According to r2SCANh, RbKNb2O6 in P4/mmm (no spin) has a theoretical E_g (direct) of 2.83 eV and a crystal density of 5.25 g/cm^3. According to HSE, InSnPN4 in I-4, no. 82 has a theoretical E_g (direct) of 3.55 eV. According to r2SCAN+rVV10, Rb2TlInCl6 in Fm-3m, no. 225 has a crystal density of 3.58 g/cm^3, an E_compound − E_competing phases of 65 meV/atom and a cohesive energy (E_coh) of 3.20 eV atom⁻¹. According to r²SCAN, L21 Ni2ZrSn has an elastic shear modulus of 54 GPa and an E of 146 GPa. At the HSE level, Ba3InS4Cl in I4/mcm, no. 140 shows a theoretical E_g (direct) of 3.98 eV. At the r²SCAN level, Y2Cu2O5 in I4_1/amd, no. 141 shows a heat of formation of -2.2 eV atom⁻¹. When Y2Cu2O5 (Pna21) is measured, the formation enthalpy is -2210 kJ/mol, or -2.545 eV/atom (powder, 298.15 K). According to r²SCAN, LiAl(CO3)2 in R-3, no. 148 has a crystal density of 2.95 g/cm^3, an E_compound − E_competing phases of -48 meV/atom and a cohesive energy (E_coh) of 5.84 eV atom⁻¹. According to r2SCAN+U, Cr2V7O10 in P-1, no. 2 has a theoretical bandgap of 1.3 eV. At the r²SCAN level, C40 niobium disilicide shows a theoretical bandgap of 0.0 eV. When it is measured, the band gap is 0 eV (a metal, no gap). At the GGA-PBE level, GaAlO3 in R3c shows a crystal density of 5.13 g/cm^3 and a cohesive energy (E_coh) of 5.47 eV atom⁻¹. At the r²SCAN level, ordered NiSn0.5Si0.5 in Pmmn, no. 59 shows a theoretical bandgap of 0.0 eV. At the HSE level, CoU2O6 in P321, no. 150 shows a volume of 13 Å³ per atom. At the GGA-PBE level, NaBeN in P6_3/mmc, no. 194 shows a crystal density of 2.50 g/cm^3, an E_compound − E_competing phases of 77 meV/atom and a cohesive energy (E_coh) of 3.88 eV atom⁻¹. At the GGA-PBE level, GdPt in Fm-3m, no. 225 shows a crystal density of 11.88 g/cm^3, an E_compound − E_competing phases of 130 meV/atom, a cohesive energy (E_coh) of 5.70 eV atom⁻¹ and a total density of states (TDOS) at E_F of 0.61 per eV per atom. According to r2SCAN+rVV10, Rb2Mn3Te4 in Ibam, no. 72 has a crystal density of 4.76 g/cm^3, an E_compound − E_competing phases of -62 meV/atom and a cohesive energy (E_coh) of 3.36 eV atom⁻¹. According to r²SCAN, Li3Ni7Zn2B6 in C222, no. 21 has a heat of formation of -0.3 eV atom⁻¹.